First-principles data

| crystal | symmetry | system | theory | volume per atom [Å3/atom] | lab value |
|---|---|---|---|---|---|
| B1 lanthanum monosulfide | - | - | DFT-PBE | 25 | volume = 25.08 Å³/atom (diffraction) |
| tetragonal TiNbRu2 | P4/mmm, tetragonal | - | AM05 | 15 | - |
| tetragonal CsSnCl2Br | P4/mmm, tetragonal | +3% biaxial strain in the (001) plane | PET-OMAD-S (machine-learned potential) | 37 | - |
| rhombohedral NbAg | R-3m, rhombohedral | - | r2SCAN+rVV10 | 17 | - |
| Ta5SbAs3 | Cm | -1% biaxial strain in the (001) plane | DFT-PBEsol | 18 | - |
| As | Cmce | at 1 GPa | DFT (LDA) | 21 | As (Cmce) at ambient pressure: volume = 22.43 Å³/atom (diffraction) |
| BiFe2AlO6 | R3 | -2.4% biaxial strain in the (0001) plane | PET-OMat-S (machine-learned potential) | 11 | - |
| monoclinic GaAlS3 | C2/m, monoclinic | - | DFT (r2SCAN) | 19 | - |
| monoclinic Ge3Si3C | Cm, monoclinic | +2% uniaxial strain along [001] | DFT-PBEsol | 18 | - |
| cubic BaSrMgTeO6 | F-43m, cubic | - | PET-OMat-S (machine-learned potential) | 13 | - |
| tetragonal Pb2HfTaO6 | P4/mmm, tetragonal | - | DFT-PBEsol | 14 | - |
| rutile TiO2 | P42/mnm | at 7.5 GPa | GFN1-xTB (tight binding) | 9 | TiO2 (P42/mnm) at ambient pressure: volume = 10.41 Å³/atom (diffraction) |
| tetragonal PtPd2 | I4/mmm, tetragonal | +1% uniaxial strain along [100] | EAM (force field) | 15 | - |
| tetragonal ordered AlAs0.5Sb0.5 | P-4m2, tetragonal | +2% biaxial strain in the (001) plane | MACE-MPA-0 (machine-learned potential) | 27 | - |
| orthorhombic TiWC2 | Pmm2, orthorhombic | - | MACE-MPA-0 (machine-learned potential) | 10 | - |
| Ca2AuN | Fm-3m | - | DFT-PBEsol | 19 | Ca2AuN (Cmcm): volume = 19.89 Å³/atom (diffraction) |
| Heusler AuAgZn2 | - | - | optB88-vdW | 16 | volume = 15.60 Å³/atom (diffraction) |
| CaF2-type platinum dialuminide | - | - | PET-OMat-S (machine-learned potential) | 18 | volume = 17.20 Å³/atom (diffraction) |
| orthorhombic Zr2Ni3Si4 | Cmce, orthorhombic | - | DFT-PBE | 14 | - |
| tetragonal PtCoB2 | I-4m2, tetragonal | +0.5% biaxial strain in the (001) plane | RPBE | 10 | - |
| orthorhombic GeO (germanium(II) oxide) | Cmce, orthorhombic | - | r2SCAN+rVV10 | 15 | - |
| orthorhombic ordered Si0.5Ge0.5O2 | P2_12_12, orthorhombic | - | SevenNet-0 (machine-learned potential) | 9 | - |
| monoclinic Ge2Sb2Te5 (GST-225) | Cm, monoclinic | -2% biaxial strain in the (001) plane | SevenNet-l3i5 (machine-learned potential) | 31 | - |
| tetragonal BaPbAl4Te8 | P422, tetragonal | -3% biaxial strain in the (001) plane | DFT-PBE | 33 | - |